wurtzite magnesium telluride, +1.6% biaxial strain in the (11-20) plane
functional: PBE
remark: without LO-TO splitting
top zone-centre optical mode: 250 cm^-1

YTiGe [P4/nmm], +2.4% biaxial strain in the (001) plane
functional: MACE-MPA-0 (machine-learned potential)
cell volume per atom: 21.6 Å³/atom
expt.: unstrained YTiGe (P4/nmm): volume = 20.85 Å³/atom (diffraction)

Ga2NP [Cm, #8], +2% uniaxial strain along [100]
functional: PBEsol
lattice parameter a: 18.55 Å
unit cell dimension b: 3.481 Å
lattice constant c: 5.748 Å
ρ_calc: 4.950 g/cm3
average nearest-neighbour interatomic distance: 2.064 Å
minimum first-shell distance around P: 2.280 Å

SiSn [P63mc]
functional: PET-OMAD-S (machine-learned potential)
bulk elastic modulus: 58 GPa

ordered Sn0.25Ge0.25Si0.5O2 [P1, #1]
functional: HSE06@PBE
calculated direct band gap: 5.036 eV

AuAlO2 [R-3m]
functional: r2SCAN
remark: doubtful: it includes the strain energy of another functional's geometry
enthalpy of formation: -1.84 eV/atom

FeAg [R-3m, #166], -0.8% biaxial strain in the (10-10) plane
functional: WC
net magnetization: 1.42 μB per atom

Cd8SnSiGe2 [I4/mmm]
functional: r2SCAN
near-Fermi-level density of states (DOS, window half-width ≈ 0.4 eV): 0.229 states/eV per atom

zinc-blende ZnSe [F-43m], +1.2% biaxial strain in the (001) plane
functional: rev-vdW-DF2
average electron effective mass: 0.09 mₑ
expt.: unstrained ZnSe (cubic, F-43m): electron mass = 0.16 m_e

ordered Mg0.25Cd0.25Zn0.5O [P3m1, #156], -1% biaxial strain in the (11-20) plane
functional: MACE-MPA-0 (machine-learned potential)
ΔE vs. the undeformed cell: 1.287 meV/atom
average in-plane stress (σ_xx + σ_yy)/2 (tensile > 0): -1.518 GPa

TiTa2Al9 [Fmmm, #69], +0.5% biaxial strain in the (001) plane
functional: PBEsol
cell volume per atom: 15.7 Å³/atom

TaW2Mo2C5 [P3m1, #156], P3m1 order with 20% unlike pairs
functional: r2SCAN
cell volume per atom: 10.6 Å³/atom